DFT results

aluminum antimonide (AlSb) [#8] by r2SCAN → volume 25.6 Å³ per atom; vs experiment: AlSb (F-43m): volume = 28.86 Å³/atom (diffraction)
B2 iron monoaluminide, +1.6% (111) biaxial strain by PBEsol → volume 11.8 Å³ per atom; vs experiment: unstrained FeAl (Pm-3m): volume = 12.32 Å³/atom (diffraction)
xenon (Xe) [#194], at 1.5 GPa by rVV10 → volume 46.8 Å³ per atom
CrTeO₆ [#123] by r2SCAN → volume 12.5 Å³ per atom